Crystal; Space group; Case; measured; Theory; Remark; Result
In4Cd3ZnMg4; P-43m; -; -; PET-OMAD-S (machine-learned potential); -; formation energy 0.0 eV per atom
B1 strontium oxide; -; -; volume 14.99 Å³/atom (diffraction); LDA; -; volume 16 Å³ per atom
Cu2ZnSiS2Se2; Fmm2; -3% biaxial strain in the (001) plane, other dimensions held; -; r²SCAN; without LO-TO splitting; highest zone-center phonon 496 cm⁻¹
Ag2Rh; I4/mmm; -; -; GGA-PBEsol; without LO-TO splitting; highest zone-center phonon 192 cm⁻¹
SnAl2O5; Cmcm; -; -; rigid-ion Morse (force field); -; "shear modulus (Hill average) 84.67 GPa; Young's modulus (Hill average) 221.1 GPa; Poisson's ratio (Hill average) 0.306; longitudinal speed of sound in a polycrystal 7.893 km/s; transverse speed of sound in a polycrystal 4.174 km/s; elastic Debye temperature 628.6 K"
ZnCu2SiSSe3; Cm; -; -; PET-OMat-S+D3(BJ) (machine-learned potential); -; "shear modulus (Hill average) 30.62 GPa; Young's modulus (Hill average) 80.98 GPa; Poisson's ratio (Hill average) 0.323; longitudinal speed of sound in a polycrystal 4.798 km/s; transverse speed of sound in a polycrystal 2.455 km/s; elastic Debye temperature 301.6 K"
NaCl-type indium arsenide; -; (001)-plane biaxial strain: +2%, cell clamped out of plane; unstrained InAs (sphalerite, F-43m): band gap 0.36 eV (at Γ); r²SCAN; -; theoretical band gap 0.0 eV
IrRh7; Fm-3m; -; -; PET-OMat-S (machine-learned potential); without LO-TO splitting; highest zone-center phonon 233 cm⁻¹
Au2Ca2AsP; C2/m; -; -; PET-OMat-S+D3(BJ) (machine-learned potential); -; "shear modulus (Hill average) 36.13 GPa; Young's modulus (Hill average) 93.21 GPa; highest zone-centre vibration of the computed cell 305.3 cm⁻¹; energy of mixing from CaAuAs and CaAuP in the P63mc structure 2.576 meV/atom; Poisson's ratio (Hill average) 0.290; longitudinal speed of sound in a polycrystal 3.987 km/s"
RbPBr6; C2/m; ε_biax = -1.5% in the (001) plane; -; HSE06; -; "longest distance from Br to its first shell of neighbours 2.360 Å; strain normal to the (001) plane 0.626 %"
PdPtFeNb; I-4m2; -; -; PBEsol+DMFT; -; "largest lasting moment of a d shell in the paramagnet 2.005 μB; largest instantaneous moment of a d shell 2.442 μB"
Zn2Hg2Se3Te; Cm; -; -; GGA-PBEsol; -; volume 27 Å³ per atom
C4F12P2; P-1; external pressure of 1.5 GPa; -; DD-PBE0; -; theoretical band gap 7.1 eV
TaRbOI4; C2; -; -; LDA; doubtful; volume 31 Å³ per atom
FeNb3; C2/m; -; -; GGA-PBEsol; -; volume 16 Å³ per atom
Hg3MgS2Te2; Amm2; -; -; PET-OMAD-S (machine-learned potential); -; formation energy -0.4 eV per atom
Ta2W3Mo2; R-3m; -; -; HISS; -; volume 16 Å³ per atom
Zr2Ti2N3; C2/m; at the lattice parameters of Ti2V2N3; -; GGA-PBEsol; -; density of states within about 0.2 eV of the Fermi level 0.345 states/eV per atom
GeSi3; I-42d; -; Si0.75Ge0.25 (diamond-type random alloy, Fd-3m): highest zone-centre phonon 502 cm⁻¹ (film, 300 K, Raman scattering); GFN1-xTB (tight binding); without LO-TO splitting; highest zone-center phonon 437 cm⁻¹
AlLi2NaF6; R-3; -; -; PET-MAD-S 1.6+D3(BJ) (machine-learned potential); -; volume 10 Å³ per atom
V2AuCu; P4mm; -; -; GGA-PBEsol; -; phonon-limited resistivity at 300 K 67 μΩ cm
Mo2WTaP4; Amm2; -; -; PET-OMat-S (machine-learned potential); -; formation energy -0.7 eV per atom
NaKRbF3; Imm2; -; -; r²SCAN; doubtful: the cell and its end members may not have kept one structure; energy of mixing from RbNa2F3 and RbK2F3 in the Immm structure 26.52 meV/atom
Ni2RhZr3; P4/mmm; -; -; HSE06; -; volume 17 Å³ per atom
BeCaBaSb2; Cmc21; external pressure of 1.5 GPa; -; HSE06; -; theoretical smallest direct gap 0.752 eV
SnNa2Cl4F2; C2/m; -; -; SG4; doubtful; hole mass (harmonic mean over directions) 2.173 m_e
HgAg2GeTe4; I-4; (001)-plane biaxial strain: +1.5%, cell clamped out of plane; -; MACE-MPA-0 (machine-learned potential); -; lowest optical phonon at the zone centre (negative if imaginary) 28.58 cm⁻¹
Ge3SeTe2; P3m1; -; -; GGA-PBEsol; -; formation energy -0.1 eV per atom
InSc3N4; I4/mmm; -1% [001] uniaxial strain; -; r2SCAN0; -; theoretical band gap 2.6 eV
Al2GaSb3; Imm2; -; -; PET-OMat-S (machine-learned potential); -; "mean lattice thermal conductivity at 300 K 28.51 W/(m K); mean lattice thermal conductivity at 300 K with a single isotope of each element 28.95 W/(m K)"
AlRh2W; P4/mmm; -; -; r²SCAN; -; volume 14 Å³ per atom
AlRh2Mo; P4/mmm; -; -; PBEsol+DMFT; -; "largest lasting moment of a d shell in the paramagnet 0.129 μB; largest instantaneous moment of a d shell 1.789 μB; mass enhancement of the quasiparticles 1.139"